DFT results

ZrO$_2$(001) (P4$_2$/nmc)/MgSiN$_2$(010) (Pna2$_1$) was studied in r2SCAN+rVV10, where its work of separation equals 3.20 J/m², its shortest distance across equals 1.66 Å and its interface dipole equals 1.02 eV.
Im-3m Fe(110) on F-43m BN(110) was studied in r2SCAN+rVV10 (remark: this method failed a lab check: work of separation), where its work of separation equals 2.59 J/m².
CaF$_2$(110) (Fm-3m)/MoO$_3$(100) (Pnma) was studied in r2SCAN+rVV10, where its work of separation equals 0.316 J/m², its shortest distance across equals 2.56 Å and its interface dipole equals 0.254 eV.
Within r2SCAN+rVV10 with HSE06 band edges, LiF(100) (Fm-3m)/MgB$_4$(001) (Pnma) is found to have a valence offset (film less substrate) of -6.65 eV and a conduction offset (film less substrate) of 4.52 eV.
A (100) slab of B1 CTh was studied in r2SCAN+rVV10, where its work function equals 2.93 eV.
Within DFT-r2SCAN, NNb (P-62m, hexagonal) is found to have a volume of 11.5 Å³ per atom. Experiment gives NNb (Fm-3m) a volume of 10.47 Å³/atom (diffraction).
Within r2SCAN+rVV10, BiVO$_4$(010) (C2/c)/CuBS$_2$(101) (I-42d) is found to have a work of separation of 0.762 J/m², a shortest distance across of 1.96 Å and an interface dipole of 0.113 eV.
Within DFT-HSE06, InGa3O6 (P-1) is found to have a calculated band gap of 3.76 eV. Experiment gives In0.5Ga1.5O3 (alloy, monoclinic beta-Ga2O3 type (dominant), C2/m) a band gap of 4.55 eV (film).